DFT results

Calculations on WC-type vanadium nitride with the RPA on the bulk modulus (on r2SCAN's orbitals) yield a bulk modulus by the RPA of 322 GPa. Experiment gives VN (Fm-3m) a bulk modulus of 268 GPa (single crystal, film, Voigt-Reuss-Hill average of measured single-crystal elastic constants).

With the RPA on the bulk modulus (on r2SCAN's orbitals), we obtain for MoReOs6 (P-6m2) a bulk modulus by the RPA of 398 GPa.

Calculations on B1 zirconium nitride with the RPA on the bulk modulus (on r2SCAN's orbitals) yield a bulk modulus by the RPA of 264 GPa. In experiments on it, the bulk modulus is 248 GPa.

With the RPA on the bulk modulus (on r2SCAN's orbitals), we obtain for Y2Rh3AuHg2 (Pm) a bulk modulus by the RPA of 138 GPa.

Calculations on Ti$_3$BO (No. 63) with the RPA on the bulk modulus (on r2SCAN's orbitals) yield a bulk modulus by the RPA of 200 GPa.

Calculations on Tc$_2$ZnSi$_3$ (No. 99) with the RPA on the bulk modulus (on r2SCAN's orbitals) yield a bulk modulus by the RPA of 202 GPa.

With the RPA on the bulk modulus (on r2SCAN's orbitals), we obtain for Sc$_2$BiS (No. 166) a bulk modulus by the RPA of 80 GPa.

With the RPA on the bulk modulus (on r2SCAN's orbitals), we obtain for Zr$_2$IrPtGeSb (No. 25) a bulk modulus by the RPA of 163 GPa.

With the RPA on the bulk modulus (on r2SCAN's orbitals), we obtain for YMgO (No. 64) a bulk modulus by the RPA of 60 GPa.

With the RPA on the bulk modulus (on r2SCAN's orbitals), we obtain for Zr2TaTc2C3 (I4/mmm) a bulk modulus by the RPA of 269 GPa.

Calculations on Ti$_4$VMoC$_3$N$_3$ (No. 160) with the RPA on the bulk modulus (on r2SCAN's orbitals) yield a bulk modulus by the RPA of 294 GPa.

Calculations on Y$_3$Se$_2$S (No. 71) with the RPA on the bulk modulus (on r2SCAN's orbitals) yield a bulk modulus by the RPA of 96 GPa.